Li(H2SeO3)(HSeO3) (Pc) by r²SCAN → volume 10.8 Å³ per atom; vs measured: volume 10.77 Å³/atom (diffraction)